DFT results

Mo2N (space group R-3m) by WC (remark: doubtful: it includes the strain energy of another functional's geometry) -> formation energy -0.51 eV/atom; vs measured: Mo2N (I41/amd): formation enthalpy -69.61 kJ/mol (powder, 298 K, combustion calorimetry)
La3ScO6 (space group R3) by AM05 -> formation energy -3.41 eV/atom
pyrite-type PdS2 (space group Pa-3) by PW91 (remark: doubtful: it includes the strain energy of another functional's geometry) -> formation energy -0.22 eV/atom; vs measured: PdS2 (Pbca): formation enthalpy -78.211 kJ/mol (298 K)
Ag1 P1 S1 Te1 (space group Cc) by PET-OMAD-S (machine-learned potential) -> formation energy 0.00 eV/atom
Ba3ZrTi2O9 (space group P-3m1) by MACE-MPA-0+D3(BJ) (machine-learned potential) -> formation energy -3.36 eV/atom
IrPt (space group Pmmn) by MACE-MPA-0 (machine-learned potential) -> formation energy 0.05 eV/atom
Bi2 S1 Se1 Te1 (space group R3m) by DFT-LDA (remark: doubtful: it includes the strain energy of another functional's geometry) -> formation energy -0.35 eV/atom
ordered PdSe0.25S1.75 (space group R3) by PET-OMAD-S (machine-learned potential) -> formation energy -0.30 eV/atom
tetragonal rutile vanadium dioxide by GGA-PBEsol -> formation energy -2.44 eV/atom; vs measured: formation enthalpy -713 kJ/mol (tetragonal)
Al2 C1 S1 (space group R3m) by MACE-MPA-0 (machine-learned potential) -> formation energy -0.05 eV/atom
Li2GeS3 (space group Cc) by PET-MAD-S 1.6 (machine-learned potential) -> formation energy -1.06 eV/atom
barium strontium zirconium oxide BaSrZr2O6 (space group Fm-3m) by MACE-MPA-0 (machine-learned potential) -> formation energy -3.36 eV/atom
Al3 As2 Ga1 In1 P3 (space group Pm) by GGA-PBE (remark: doubtful: it includes the strain energy of another functional's geometry) -> formation energy -0.44 eV/atom
cesium magnesium chloride (CsMgCl3) (space group P63/mmc) by GGA-PBE (remark: doubtful: it includes the strain energy of another functional's geometry) -> formation energy -1.98 eV/atom
Bi3 Sb1 Te6 (space group Pm) by DFT-LDA (remark: doubtful: it includes the strain energy of another functional's geometry) -> formation energy -0.17 eV/atom
InGaSeTe (space group Cm) by DFT-LDA -> formation energy -0.34 eV/atom